DFT results

With r²SCAN+DMFT at 600 K with a fixed double counting, paramagnetic, we obtain for MgCrSi (P4/nmm) (double counting: fixed, bands: r2scan, kelvin: 600) a DMFT-calculated electronic gap of the paramagnet of 0.0 eV, a largest persistent on-site moment along one axis in the paramagnetic DMFT solution of 0.68 Bohr magnetons and a largest instantaneous local magnetic moment along one axis from DMFT of 2.01 Bohr magnetons.

With r²SCAN, we obtain for ZnRu2O5 (P63/mmc) a maximum atomic magnetic moment μ_max of 1.04 Bohr magnetons, a saturation magnetic polarisation Js of 0.00 T, an abs(P(EF)) of 0.00 % and an E(lowest non-FM order) − E(FM) of -6 meV per magnetic atom.

With r²SCAN, we obtain for the CaCeBiAuO6(110) surface (Pm) a surface energy of 0.62 J/m^2.

With r²SCAN, we obtain for CaAg4MgO4 (C2221) a heat of formation of -1.30 eV atom⁻¹.

With r²SCAN+rVV10, we obtain for Zn3Bi (P-1) a calculated electronic band gap of 0.00 eV.

With r²SCAN, we obtain for CoGaAl2 (Pnma) a volume of 14.1 Å^3/atom.

Calculations on In2MoO5 (C2/c) with r²SCAN yield a heat of formation of -1.82 eV atom⁻¹.

Calculations on ScV2O6 (Cm) with r²SCAN+U yield a compression modulus of 47 GPa.

With PBE0, we obtain for RbLiCl2 (P3121) a heat of formation of -2.03 eV atom⁻¹.

With r²SCAN+rVV10, we obtain for the CsRbCu4F12(011) surface (Pmn21) a surface energy of 0.53 J/m^2.

Calculations on Mg3HgO4 (Pmn21) with r²SCAN yield a mass density of 5.36 g/cm^3, an energy relative to competing phases of 128 meV per atom and an atomisation energy per atom of 4.32 eV atom⁻¹.

Calculations on Zr3C (P3m1) with r²SCAN yield a volume of 19.0 Å^3/atom.

With r²SCAN, we obtain for Ca2Sb2O7 (P3121) a volume of 12.7 Å^3/atom. As measured, Ca2Sb2O7 (Fd-3m) has a volume of 12.27 Å³/atom (diffraction).

With r²SCAN+rVV10, we obtain for GaTiAsO6 (P321) a volume of 9.7 Å^3/atom.

Calculations on Mn2CoNiAs2 (R3m) with r²SCAN yield a mass density of 7.24 g/cm^3, an atomisation energy per atom of 3.92 eV atom⁻¹ and a N(EF) of 0.377 per eV per atom.

With r²SCAN+rVV10, we obtain for the (021) surface of InSn2Sb (Pmmn) (remark: perhaps lowered by a distortion) a surface energy of 0.60 J/m^2.

Calculations on Cu3FeRh4O9 (R3m) with r²SCAN+U yield a mass density of 6.77 g/cm^3 and an energy relative to competing phases of 20 meV per atom.

Calculations on Si2Te3 (C2/c) with r²SCAN yield a magnetization M of 0.00 μ_B/atom.

With r²SCAN+U+rVV10, we obtain for Nb2VO7 (P21) a mass density of 5.00 g/cm^3 and an energy relative to competing phases of 20 meV per atom.

With r²SCAN+rVV10, we obtain for ZnFe2Te4 (I-4) a magnetization M of 0.00 μ_B/atom.

Calculations on InSiS (P-3m1) with r²SCAN+rVV10 yield a volume of 24.3 Å^3/atom.

With r²SCAN, we obtain for NiGe3 (P-1) a heat of formation of -0.07 eV atom⁻¹.

Calculations on Fe3Ga5O12 (P-3m1) with r²SCAN yield an energy lowering from the most stable collinear to a spiral spin structure of 10.3 meV per magnetic atom, a spin-spiral rotation angle per unit length of 759 ° per nm, a real-space periodicity of the spiral magnetic order of 5 Å and a deviation from collinearity of the nearest mutually rotated spins in the spin spiral of 60 degrees.

Calculations on BiSbS3 (R3m) with HSE06 yield a calculated electronic band gap of 1.04 eV.